Simulation summary

PET-OMat-S (machine-learned potential) run on orthorhombic Rb2NiS2 (Immm, orthorhombic) finished: volume = 25.5 Å^3/atom
DFT (r2SCAN) run on orthorhombic CaAuAl2 (Cmcm, orthorhombic) finished: volume = 20.1 Å^3/atom
PET-OMAD-S (machine-learned potential) run on orthorhombic Pt4Zn3Au (Fmm2, orthorhombic) finished: volume = 14.7 Å^3/atom
DFT (r2SCAN) run on CaPdAl2Ge (Fmm2) finished: volume = 19.0 Å^3/atom
HSE06+D3(BJ) run on trigonal NbPt3S8 (P-3m1, trigonal) finished: volume = 18.2 Å^3/atom
SevenNet-l3i5 (machine-learned potential) run on tetragonal MgAg2SnSe4 (I-42m, tetragonal) finished: volume = 28.4 Å^3/atom
rVV10 run on orthorhombic TaTe5 (Cmcm, orthorhombic) finished: volume = 32.2 Å^3/atom
r²SCAN+D3(BJ) run on rhombohedral HfS2 (R-3m, rhombohedral) finished: volume = 22.6 Å^3/atom
DFT (PBEsol) run on monoclinic CuZnGaSe3 (Cm, monoclinic) finished: volume = 21.8 Å^3/atom
PET-OMAD-S (machine-learned potential) run on Sc6Se2Te3S (C2) finished: volume = 21.6 Å^3/atom
DFT (r2SCAN) run on Al2AsN (Cm) finished: volume = 15.4 Å^3/atom
r²SCAN+rVV10 run on LaZnPO (P4/nmm) finished: volume = 17.9 Å^3/atom
hybrid DFT (HSE06) run on orthorhombic La4RuCu3 (Pmm2, orthorhombic) finished: volume = 25.2 Å^3/atom
DFT (PBEsol) run on tetragonal In4AsPSb2 (I-4, tetragonal) finished: volume = 30.5 Å^3/atom
DFT (PBEsol) run on TiPt8 (I4/mmm) finished: volume = 14.9 Å^3/atom; vs lab value: volume 14.96 Å³/atom (diffraction)
PET-OMat-S (machine-learned potential) run on monoclinic MnPd2Al4 (C2/m, monoclinic) finished: volume = 15.2 Å^3/atom